DFT results

We ran r2SCAN on Co2MnGe (P4/mmm) and found that its calculated energy gap is 0.0 eV. Experimentally, Co2MnGe (L21 Heusler, Fm-3m) has a band gap of 0 eV (metallic, no gap).
When AlGeO3 (P-31m) is calculated with G0W0 with spin-orbit coupling, the calculated energy gap is 6.2 eV.
When Ta11WSi24 (C2) is calculated with r2SCAN, the calculated energy gap is 0.0 eV.
We ran r2SCANh on Ag3PO4 (P-43n) and found that its calculated energy gap is 1.5 eV.
When Cu3ScSe3 (R-3) is calculated with HSE06, the calculated energy gap is 1.6 eV.
When MgCd2Se3 (Imm2) is calculated with HSE06, the calculated energy gap is 2.1 eV.
We ran HSE06 on Ca8Al8O19 (Cm) and found that its calculated energy gap is 4.0 eV.
When YBO3 (Pnma) is calculated with r2SCAN, the calculated energy gap is 5.5 eV.